Computed values

hexagonal SnRhEr (space group P-62m, hexagonal) was studied in r2SCAN meta-GGA, where its slope of ω(P) for the highest-energy phonon equals 3.1 cm-1/GPa, its γ_i of the highest-frequency mode equals 2.02, its lowest Grüneisen parameter among modes from 50 cm-1 upward equals 1.1 and its B_0 equals 120 GPa.

tetragonal Ir2TbGe2 (space group P4/nmm, tetragonal) was studied in r2SCAN meta-GGA, where its slope of ω(P) for the highest-energy phonon equals 3.3 cm-1/GPa, its γ_i of the highest-frequency mode equals 1.97, its lowest Grüneisen parameter among modes from 50 cm-1 upward equals 0.8 and its B_0 equals 177 GPa.

PdSe (space group P42/m) was studied in r2SCAN meta-GGA, where its slope of ω(P) for the highest-energy phonon equals 3.5 cm-1/GPa, its γ_i of the highest-frequency mode equals 1.39, its lowest Grüneisen parameter among modes from 50 cm-1 upward equals -0.5 and its B_0 equals 103 GPa.

monoclinic Mg3TeSe2 (space group Cc, monoclinic) was studied in r2SCAN+rVV10, where its slope of ω(P) for the highest-energy phonon equals 8.3 cm-1/GPa, its γ_i of the highest-frequency mode equals 1.28, its lowest Grüneisen parameter among modes from 50 cm-1 upward equals -1.4 and its B_0 equals 46 GPa.

orthorhombic AlMgLa3SrO8 (space group Amm2, orthorhombic) was studied in r2SCAN meta-GGA, where its slope of ω(P) for the highest-energy phonon equals 6.1 cm-1/GPa, its γ_i of the highest-frequency mode equals 1.28, its lowest Grüneisen parameter among modes from 50 cm-1 upward equals 0.86 and its B_0 equals 153 GPa.

NiAs-type TiS was studied in r2SCAN meta-GGA, where its slope of ω(P) for the highest-energy phonon equals 4.0 cm-1/GPa, its γ_i of the highest-frequency mode equals 1.65, its lowest Grüneisen parameter among modes from 50 cm-1 upward equals 1.39 and its B_0 equals 142 GPa.

Pt5TlSi (space group P4/mmm) was studied in r2SCAN meta-GGA, where its slope of ω(P) for the highest-energy phonon equals 3.3 cm-1/GPa, its γ_i of the highest-frequency mode equals 1.83, its lowest Grüneisen parameter among modes from 50 cm-1 upward equals 1.83 and its B_0 equals 206 GPa.

Experiment gives Cr2NiO4 (I41/amd) a bulk modulus of 183 GPa (powder, 300 K, synchrotron XRD in helium-loaded diamond-anvil cell). orthorhombic Cr2NiO4 (space group Ima2, orthorhombic) was studied in r2SCAN+U, where its slope of ω(P) for the highest-energy phonon equals 4.7 cm-1/GPa, its γ_i of the highest-frequency mode equals 1.29, its lowest Grüneisen parameter among modes from 50 cm-1 upward equals 0.0 and its B_0 equals 189 GPa.

Within r2SCAN meta-GGA, Ba5Al5Pb (space group P-6m2) is found to have a slope of ω(P) for the highest-energy phonon of 11.3 cm-1/GPa, a γ_i of the highest-frequency mode of 1.14, a lowest Grüneisen parameter among modes from 50 cm-1 upward of 0.89 and a B_0 of 31 GPa.

Within r2SCAN meta-GGA, tetragonal Sr3SiO5 (space group P4/ncc, tetragonal) is found to have a slope of ω(P) for the highest-energy phonon of 8.3 cm-1/GPa, a γ_i of the highest-frequency mode of 0.50 and a B_0 of 59 GPa.

Within r2SCAN meta-GGA, orthorhombic Zn2Pr (space group Imma, orthorhombic) is found to have a slope of ω(P) for the highest-energy phonon of 4.9 cm-1/GPa, a γ_i of the highest-frequency mode of 1.50, a lowest Grüneisen parameter among modes from 50 cm-1 upward of 0.4 and a B_0 of 54 GPa.

tetragonal CuLaOSe (space group P4/nmm, tetragonal) was studied in r2SCAN meta-GGA, where its slope of ω(P) for the highest-energy phonon equals 3.5 cm-1/GPa, its γ_i of the highest-frequency mode equals 0.63, its lowest Grüneisen parameter among modes from 50 cm-1 upward equals 0.63 and its B_0 equals 81 GPa.

tetragonal TaTe4 (space group P4/mcc, tetragonal) was studied in r2SCAN+rVV10, where its slope of ω(P) for the highest-energy phonon equals 2.3 cm-1/GPa, its γ_i of the highest-frequency mode equals 0.55, its lowest Grüneisen parameter among modes from 50 cm-1 upward equals -0.6 and its B_0 equals 42 GPa.

Within r2SCAN meta-GGA, α-V3S is found to have a slope of ω(P) for the highest-energy phonon of 3.4 cm-1/GPa, a γ_i of the highest-frequency mode of 1.55, a lowest Grüneisen parameter among modes from 50 cm-1 upward of -3.2 and a B_0 of 212 GPa.

monoclinic SbF5 (space group C2/c, monoclinic) was studied in r2SCAN+rVV10, where its slope of ω(P) for the highest-energy phonon equals 4.5 cm-1/GPa, its γ_i of the highest-frequency mode equals 0.12, its lowest Grüneisen parameter among modes from 50 cm-1 upward equals 0.0 and its B_0 equals 19 GPa.

Within r2SCAN meta-GGA, cubic Nb2F5 (space group Im-3m, cubic) is found to have a slope of ω(P) for the highest-energy phonon of 2.6 cm-1/GPa, a γ_i of the highest-frequency mode of 0.33, a lowest Grüneisen parameter among modes from 50 cm-1 upward of -0.9 and a B_0 of 75 GPa.

half-Heusler SnNiHf (space group F-43m, cubic) was studied in r2SCAN meta-GGA, where its slope of ω(P) for the highest-energy phonon equals 2.9 cm-1/GPa, its γ_i of the highest-frequency mode equals 1.79, its lowest Grüneisen parameter among modes from 50 cm-1 upward equals 1.73 and its B_0 equals 138 GPa.

cubic Mg23Sr6 (space group Fm-3m, cubic) was studied in r2SCAN meta-GGA, where its slope of ω(P) for the highest-energy phonon equals 13.0 cm-1/GPa, its γ_i of the highest-frequency mode equals 1.42, its lowest Grüneisen parameter among modes from 50 cm-1 upward equals 0.8 and its B_0 equals 30 GPa.

Within r2SCAN+rVV10, chalcopyrite ZnGeSb2 (space group I-42d, tetragonal) is found to have a slope of ω(P) for the highest-energy phonon of 4.9 cm-1/GPa, a γ_i of the highest-frequency mode of 1.19, a lowest Grüneisen parameter among modes from 50 cm-1 upward of -2.0 and a B_0 of 56 GPa.

orthorhombic AgBF4 (space group Pnma, orthorhombic) was studied in r2SCAN meta-GGA, where its slope of ω(P) for the highest-energy phonon equals 3.8 cm-1/GPa, its γ_i of the highest-frequency mode equals 0.14, its lowest Grüneisen parameter among modes from 50 cm-1 upward equals 0.09 and its B_0 equals 42 GPa.

triclinic ordered Ga1.5Al0.5O3 (space group P-1, triclinic) was studied in r2SCAN meta-GGA, where its slope of ω(P) for the highest-energy phonon equals 4.7 cm-1/GPa, its γ_i of the highest-frequency mode equals 1.13, its lowest Grüneisen parameter among modes from 50 cm-1 upward equals -0.8 and its B_0 equals 187 GPa.

Within r2SCAN+U, La2NiO4 (space group P42/ncm) is found to have a slope of ω(P) for the highest-energy phonon of 8.9 cm-1/GPa, a γ_i of the highest-frequency mode of 1.74, a lowest Grüneisen parameter among modes from 50 cm-1 upward of -3.2 and a B_0 of 134 GPa.

Within r2SCAN meta-GGA, tetragonal Sr5Ge3 (space group I4/mcm, tetragonal) is found to have a slope of ω(P) for the highest-energy phonon of 8.0 cm-1/GPa, a γ_i of the highest-frequency mode of 1.29, a lowest Grüneisen parameter among modes from 50 cm-1 upward of 0.1 and a B_0 of 32 GPa.

When TiMg2O4 (cubic inverse spinel, Fd-3m) is measured, the bulk modulus is 148 GPa (powder, 300 K, high-pressure XRD). inverse spinel TiMg2O4 (space group Imma, orthorhombic) was studied in r2SCAN meta-GGA, where its slope of ω(P) for the highest-energy phonon equals 4.6 cm-1/GPa, its γ_i of the highest-frequency mode equals 1.05, its lowest Grüneisen parameter among modes from 50 cm-1 upward equals 0.15 and its B_0 equals 160 GPa.